Calculated properties

| Formula | Symmetry | System | experiment | Method | Result |
|---|---|---|---|---|---|
| CdZn₂O₃ | Cmc2₁ | - | - | hybrid DFT (HSE06) | theoretical smallest direct gap 1.803 eV |
| KAgPo | P4/nmm | - | - | hybrid DFT (HSE06) | theoretical smallest direct gap 0.761 eV; hole mass (harmonic mean over directions) 0.242 m_e |
| CdHgZn2Te4 | Cm | +1% uniaxial strain along [100] | - | DD-RSH-CAM | theoretical smallest direct gap 1.409 eV |
| Ca₂SiGeO₆ | Fm3̄m | at the lattice parameters of Sr₂SiGeO₆ | - | DFT (r2SCAN) | theoretical smallest direct gap 2.087 eV |
| CsInS₂ | R3̄m | - | - | mTASK | theoretical smallest direct gap 3.562 eV |
| rock-salt zinc sulphide | Fm3̄m | - | ZnS (sphalerite, F-43m): band gap 3.8 eV (p-type) | hybrid DFT (HSE06) | theoretical smallest direct gap 3.501 eV |
| monoclinic aluminium niobate | - | - | - | r2SCAN+D3(BJ)-ATM | theoretical smallest direct gap 4.278 eV |
| LaScIn₂N₄ | C2/m | at the lattice parameters of YScIn₂N₄ | - | SOGGA | theoretical smallest direct gap 1.638 eV |
| zinc-blende cadmium sulphide | F4̄3m | +0.75% uniaxial strain parallel to [111] | unstrained CdS (sphalerite, F-43m): band gap 2.4 eV | hybrid DFT (HSE06) | theoretical smallest direct gap 2.106 eV |
| cubic antiperovskite Mg₃NAs | - | at 2.5 GPa | - | hybrid DFT (HSE06) | theoretical smallest direct gap 2.315 eV |
| SrNbSbO₆ | Cm | at the lattice parameters of BaNbSbO₆ | - | hybrid DFT (HSE06) | theoretical smallest direct gap 4.611 eV |
| AgPN₂ | I4̄2d | at 12 GPa | - | hybrid DFT (HSE06) | theoretical smallest direct gap 4.464 eV |
| ordered MgSe₀.₂₅Te₀.₇₅ | R3m | - | - | hybrid DFT (HSE06) | theoretical smallest direct gap 2.809 eV |
| rhombohedral KNbO3 | R3m | +2% biaxial strain in the (0001) plane, other dimensions held | - | DFT-LDA | theoretical smallest direct gap 3.449 eV |
| Al4P2AsSb | Pmm2 | - | - | HSE06@PBE | theoretical smallest direct gap 1.360 eV |
| Sn₂Ge₂STe₃ | R3m | +3% (0001) biaxial strain, out-of-plane dimension fixed | - | DFT-LDA | theoretical smallest direct gap 0.428 eV |
| zinc-blende boron arsenide | - | biaxial ε_∥ = +1%, (110) plane | unstrained BAs (zinc blende, F-43m): smallest direct gap 4.12 eV (300 K, spectroscopic ellipsometry) | DD-r2SCANH | theoretical smallest direct gap 3.784 eV |
| SrBa₂PbTeSe₃ | Pm | - | - | vdW-DF3-opt1 | theoretical smallest direct gap 1.961 eV |
| Cs₂ZnGeTe₄ | I4̄2m | at the lattice parameters of Cs₂ZnSnTe₄ | - | GW (G0W0@PBE) | theoretical smallest direct gap 2.283 eV |
| BaSnN2 | I-42d | - | - | DFT (r2SCAN) | theoretical smallest direct gap 1.938 eV |
| SiSe₂ (silicon diselenide) | I4̄2d | biaxial ε_∥ = +3.6%, (001) plane | - | hybrid DFT (HSE06) | theoretical smallest direct gap 3.603 eV |
| ordered Mg₀.₅Zn₀.₅Se | R3m | biaxial ε_∥ = -3%, (0001) plane | - | SOGGA11-X | theoretical smallest direct gap 4.686 eV |
| ZrSn₂S₅Se | P3m1 | - | - | HSE06+D3(BJ) | theoretical smallest direct gap 2.086 eV; hole mass (harmonic mean over directions) 0.327 m_e |
| Li₂YBiTe₄ | P2/m | - | - | HISS+SOC | theoretical smallest direct gap 1.498 eV |